α-quartz silica [P3_121], (10-10) surface plane, 11.6 Å thick film by HSE06@PBE => calculated Eg^dir 4.298 eV [experiment: bulk SiO2 (P42/mnm): optical gap 8.75 eV (single crystal, 290 K, optical absorption threshold)]
monoclinic Sn2PtSSe5 [Cm], 2D sheet, 2 layers thick by HSE06 => calculated Eg^dir 2.052 eV
molybdenum(VI) oxide-II, 2D sheet, 1L by r2SCAN => calculated Eg^dir 2.892 eV [experiment: MoO3 (orthorhombic alpha-MoO3, Pnma): smallest direct gap 3.2 eV (nanostructure, diffuse reflectance spectroscopy)]
chalcopyrite silver thiogallate [I-42d], (110) surface plane, 4.0 Å thick film by HSE06@PBE => calculated Eg^dir 3.792 eV [experiment: bulk AgGaS2 (I-42d): band gap 2.62 eV (298 K)]
orthorhombic ZnSb [Pbca], (100) surface, 9.4 Å film by HSE06@PBE => calculated Eg^dir 1.415 eV
cubic aluminum antimonide [F-43m] by vdW-DF-C09 => calculated Eg^dir 1.544 eV [experiment: smallest direct gap 2.3 eV (zincblende, 295 K, critical point E0, electroreflectance)]
1T-hafnium diselenide [P-3m1], 2D sheet, 4 layers thick by HSE06 => calculated Eg^dir 2.164 eV [experiment: bulk HfSe2 (1T, P-3m1): smallest direct gap 2.02 eV (reflectivity)]
2H-tungsten ditelluride, 2D sheet, 1L by LDA => calculated Eg^dir 1.112 eV
PbAs2O6 [P-31m], (11-20) surface, 10.0 Å film by HSE06 => calculated Eg^dir 4.228 eV
PbFCl-type calcium hydride bromide, 2D sheet, 1L by HSE06@PBE => calculated Eg^dir 5.569 eV
rhombohedral bismuth telluride [R-3m] by HSE06 => calculated Eg^dir 0.560 eV [experiment: smallest direct gap 0.18 eV]
zincblende zinc telluride, (110) surface plane, 19.3 Å thick film by HSE06@PBE => calculated Eg^dir 2.452 eV [experiment: bulk ZnTe (zinc blende, F-43m): band gap 2.25 eV]
trigonal Al3P2As [P3m1], (11-20) surface plane, 7.8 Å thick film by PBE+D3(BJ) => calculated Eg^dir 1.430 eV
Pb4SnTe5 [R-3m] by HSE06 => calculated Eg^dir 0.985 eV [experiment: Pb0.8Sn0.2Te (alloy, Fm-3m): band gap 0.21 eV (300 K, p-type, near-surface region, from extrapolation of capacitance curve, electrolyte capacitance-voltage)]
rutile tin dioxide [P4_2/mnm], (100) surface plane, 4.8 Å thick film by HSE06@PBE => calculated Eg^dir 3.443 eV [experiment: bulk SnO2 (P42/mnm): band gap 3.6 eV (300 K, optical)]
GaAlAs2, (11-20) film, about 8 Å thick ({110} on the underlying cubic axes) by HSE06@PBE => calculated Eg^dir 2.150 eV
monoclinic Hf3ZrS4Se4 [Pm], 2D sheet, 2 layers thick by LDA => calculated Eg^dir 0.538 eV
monoclinic GeSi2N4 [P2_1/m], (001) surface plane, 13.6 Å thick film by HSE06 => calculated Eg^dir 2.665 eV
MgHg2S3 [P3m1], (11-20) surface, 8.2 Å film by HSE06@PBE => calculated Eg^dir 2.221 eV
alpha-quartz GeO2 [P3221] by HSE06@PBE => calculated Eg^dir 5.332 eV [experiment: band gap 6.6 eV (hexagonal, quartz type)]
CdZnSSe [P3m1], (11-20) surface, 4.0 Å film by HSE06@PBE => calculated Eg^dir 3.537 eV [experiment: Cd0.5Zn0.5S0.5Se0.5 (wurtzite, P63mc): band gap 2.45 eV (film, 300 K, optical transmission)]
hexagonal InGaSe2 [P6_3mc], 2D sheet, 2 layers thick by HSE06@PBE => calculated Eg^dir 1.761 eV
monoclinic SnGeS2Se2 [Pm] by HSE06 => calculated Eg^dir 1.037 eV
beta-lithium antimonide, (110) surface plane, 11.5 Å thick film by GLLB-SC => calculated Eg^dir 1.960 eV [experiment: Li3Sb (Fm-3m): smallest direct gap 3.1 eV (film, optical)]
fluorite-type SrCl2 [Fm-3m], (110) surface, 17.1 Å film by HSE06@PBE => calculated Eg^dir 5.854 eV [experiment: bulk SrCl2 (Fm-3m): band gap 7.5 eV]
GeSiO4 [Cmmm] by r2SCAN => calculated Eg^dir 3.846 eV
tetragonal lithium indium oxide by HSE06@PBE => calculated Eg^dir 4.012 eV
trigonal ZrAsBr [P3m1], 2D sheet, 2 layers thick by LDA => calculated Eg^dir 1.088 eV
Cd3Se2S [Cmc21], (010) surface, 3.7 Å film by HSE06@PBE => calculated Eg^dir 2.661 eV
antimonselite (antimony triselenide), 2D sheet, 1L by HSE06@PBE => calculated Eg^dir 1.295 eV [experiment: bulk Sb2Se3 (orthorhombic, Pnma): smallest direct gap 1.17 eV (298 K)]
hexagonal boron arsenide [P6_3/mmc], 2D sheet, 3 layers thick by r2SCAN+rVV10 => calculated Eg^dir 0.326 eV [experiment: bulk BAs (F-43m): smallest direct gap 4.12 eV (298 K, ellipsometry)]
α-gallium(III) oxide [R-3c] by HSE06@PBE => calculated Eg^dir 4.615 eV [experiment: smallest direct gap 5.32 eV (corundum)]